Simulation summary

MACE-MPA-0 (machine-learned potential) gives Pd8In3Bi [P-6m2, #187] a Voigt–Reuss–Hill shear modulus of 21.25 GPa, a modulus of elasticity (Hill average) of 60.06 GPa, an elastic modulus C11 of 165.6 GPa, an elastic modulus C12 of 127.6 GPa, an elastic modulus C13 of 63.96 GPa and an elastic modulus C33 of 194.6 GPa.
r2SCAN predicts that ordered Hf0.25Zr0.5Ti0.25O2 [P2, #3] (P2-ordered, unlike-pair fraction 75%) has a cell volume per atom of 14 Å^3/atom.
CHGNet 0.3.0 (machine-learned potential) predicts that beta-Sn3N4 [P63/m, #176] (uniaxially strained by -1% along [0001]) has an energy relative to the unstrained structure of 0.567 meV per atom and a tension-positive uniaxial stress of -0.939 GPa.
PBEsol predicts that ordered Ga0.5Al0.5N [Cm, #8] (remark: doubtful: it includes the strain energy of another functional's geometry) has a ΔE_f of -1.1 eV/atom.
HSE06@PBE gives TaIrS4 [Pmn21, #31] (remark: doubtful: the step to a band edge, which was taken from another method's bands, may not hold here) a calculated band gap of 1.0 eV.
r2SCAN predicts that LiBiTe2 [R-3m, #166] (remark: without LO-TO splitting) has a maximum zone-center phonon frequency (no LO-TO splitting) of 187 1/cm.
PET-OMAD-S+D3(BJ) (machine-learned potential) gives ordered In0.5Al1.5O3 [R32, #155] (+1% isotropic strain within the (0001) plane) a cell volume per atom of 10 Å^3/atom.
PBE predicts that ScAlO3 [R3c, #161] has a ΔE_f of -3.3 eV/atom.
rev-vdW-DF2 predicts that rock-salt HfN [Fm-3m] has a density of states N(E) averaged over approximately E_F ± 0.2 eV of 0.308 states/eV per atom and an average electron speed at the Fermi level of 10.73 10⁵ m/s.
r2SCAN gives CoPt4Pd3Si8 [Pm, #6] (uniaxially strained by +2.4% along [100]) a cell volume per atom of 15 Å^3/atom.
PBE predicts that α-AlH3 has an elastic modulus C33 of 110.8 GPa and an elastic modulus C44 of 49.81 GPa.
LDA predicts that NiInSn [Cm] has a ΔE_f of -0.2 eV/atom.
EAM (force field) predicts that TiTa [Cmmm, #65] (uniaxially strained by -2.4% along [100]) has a cell volume per atom of 18 Å^3/atom.
HSE06@PBE predicts that ordered Mg0.25Zn0.75Te [I-42m, #121] (uniaxially strained by +1.6% along [110]) has a calculated smallest direct gap of 2.248 eV. As measured, unstrained Mg0.25Zn0.75Te (alloy, F-43m) has a band gap of 2.4 eV (UV-vis-NIR transmittance).
PBE predicts that CaMgCo2Al8 [Cmmm, #65] (+1% isotropic strain within the (001) plane) has a density of states N(E) averaged over approximately E_F ± 0.4 eV of 0.293 states/eV per atom, an energy relative to the unstrained structure of 1.276 meV per atom and a ⟨σ_∥⟩ (tension positive) of 1.269 GPa.
PBEsol gives In2AlAs3 [Cc, #9] a calculated smallest direct gap of 0.341 eV.